Calculated properties

Nb6AlPb [P4/nmm]; r2SCAN meta-GGA; cell volume per atom: 19.2 A^3/atom
orthorhombic Nd2 O5 Sr2 [Cmcm]; r2SCAN meta-GGA; cell volume per atom: 16.8 A^3/atom
monoclinic Cs2 Ga1 In1 S3 Te1 [C2/c]; r2SCAN+rVV10; cell volume per atom: 33.0 A^3/atom
triclinic Al4 Ca4 Pr1 Tb3 Te16 [P1]; r2SCAN+rVV10; cell volume per atom: 35.4 A^3/atom
trigonal As2 Mg2 Ra1 [P-3m1]; r2SCAN meta-GGA; cell volume per atom: 28.2 A^3/atom
MgSnN2 [Pna21]; r2SCAN meta-GGA; cell volume per atom: 13.9 A^3/atom
cubic MgSeO4·3H2O [P213]; r2SCAN meta-GGA; cell volume per atom: 9.6 A^3/atom
tetragonal Al2 As1 Ir5 Na1 Zn2 [P4/nmm]; r2SCAN meta-GGA; cell volume per atom: 15.1 A^3/atom
cubic Ag1 Cu4 Zr1 [F-43m]; r2SCAN meta-GGA; cell volume per atom: 13.9 A^3/atom
orthorhombic strontium nickelate [Pnma]; r2SCAN+U; cell volume per atom: 12.0 A^3/atom
trigonal Mo2 S3 Se1 [P3m1]; r2SCAN+rVV10; cell volume per atom: 18.7 A^3/atom
tetragonal Ni1 Sb2 Y2 [P-4m2]; r2SCAN meta-GGA; cell volume per atom: 24.7 A^3/atom
hexagonal Cu3 Li1 [P63/mmc]; r2SCAN meta-GGA; cell volume per atom: 11.6 A^3/atom
tetragonal Hf2 Pd1 Te2 [I4/mmm]; DFT (PBEsol); cell volume per atom: 21.6 A^3/atom
orthorhombic Ag1 O3 Pa1 [Pnma]; HSE06 hybrid DFT; cell volume per atom: 14.8 A^3/atom
monoclinic In2 Te5 Zn2 [C2]; r2SCAN+rVV10; cell volume per atom: 32.3 A^3/atom
IrSi5P3 [P1]; r2SCAN meta-GGA; cell volume per atom: 17.1 A^3/atom
triclinic Be1 Ca7 F48 Nb8 [P1]; r2SCAN meta-GGA; cell volume per atom: 18.1 A^3/atom
trigonal iron(III) tellurate [P321]; r2SCAN+rVV10; cell volume per atom: 10.6 A^3/atom [observed: Fe2TeO6 (P42/mnm): volume 10.69 Å³/atom (diffraction)]
triclinic Cu1 Gd3 O6 [P-1]; HSE06 hybrid DFT; cell volume per atom: 13.4 A^3/atom
Hf5In2B8 [P-6m2]; r2SCAN meta-GGA; cell volume per atom: 12.6 A^3/atom
tetragonal Bi2 K2 W13 Zr2 [P4/nmm]; r2SCAN+rVV10; cell volume per atom: 23.6 A^3/atom
rhombohedral Al2 Fe3 Nb3 [R-3m]; r2SCAN meta-GGA; cell volume per atom: 14.6 A^3/atom
NaLa2Zr2Ta3S10 [Amm2]; r2SCAN meta-GGA; cell volume per atom: 20.6 A^3/atom